{"compound": "monoclinic InAlGa2AsSb3", "space_group": "#6", "method": "LDA", "enthalpy of formation [eV per atom]": -0.16}
{"compound": "tetragonal LaRu2SiAs", "space_group": "#107", "system": "(001) plane strained biaxially by +0.5%", "method": "optB88-vdW", "average volume per atom [Å^3/atom]": 18.7}
{"compound": "orthorhombic BaCdSnO4", "space_group": "#26", "method": "PBEsol", "average electronic part of the relative permittivity": 4.565, "orientationally averaged refractive index in the long-wavelength limit": 2.137}
{"compound": "monoclinic AgZnAlTe3", "space_group": "#8", "method": "PBEsol", "remark": "doubtful", "hole effective mass mh* harmonically averaged over directions [m0]": 0.600}
{"compound": "triclinic Pb2Hg4Se3S3", "space_group": "#1", "system": "(001) plane strained biaxially by +3%", "method": "GW (G₀W₀@HSE06)", "calculated energy gap [eV]": 2.30}
{"compound": "hexagonal NbRuSi", "space_group": "#187", "system": "(10-10) plane strained biaxially by +2%", "method": "MS1", "density of states within about 0.2 eV of the Fermi energy [states/eV per atom]": 0.514, "avg. Fermi velocity vF [10⁵ m/s]": 5.420, "E_strain [meV/atom]": 13.53, "avg. in-plane stress (+ = tension) [GPa]": 7.329}
{"compound": "monoclinic Mg2Sb2S4BrCl", "space_group": "#8", "method": "r2SCAN+D4", "lowest q = 0 optical phonon frequency ν_opt (minus sign if imaginary) [cm^-1]": 46.37, "average electronic part of the relative permittivity": 6.221, "orientationally averaged refractive index in the long-wavelength limit": 2.494}
{"compound": "monoclinic Ta4NbW", "space_group": "#12", "method": "PBEsol+DMFT", "largest lasting magnetic moment of any d shell in the paramagnetic regime [μB]": 0.134, "max. instantaneous d moment [μB]": 1.727, "quasiparticle mass renormalization": 1.024}
{"compound": "tetragonal Ni3Sn", "space_group": "#139", "method": "HSE06", "average volume per atom [Å^3/atom]": 12.5, "experimental value": "Ni3Sn (Fm-3m): volume 13.37 Å³/atom (diffraction)"}
{"compound": "Ta3Tl", "space_group": "P4/mmm", "system": "at 1.5 GPa", "method": "vdW-DF3-opt1", "density of states within about 0.2 eV of the Fermi energy [states/eV per atom]": 0.522, "avg. Fermi velocity vF [10⁵ m/s]": 3.685}
{"compound": "BaNiZnF6", "space_group": "P312", "method": "PBEsol+DMFT", "calculated energy gap [eV]": 7.38}
{"compound": "hexagonal ordered Al0.5In0.5Ni", "space_group": "#194", "method": "PBEsol", "remark": "without LO-TO splitting", "highest phonon wavenumber at q = 0 (without LO–TO splitting) [cm^-1]": 348}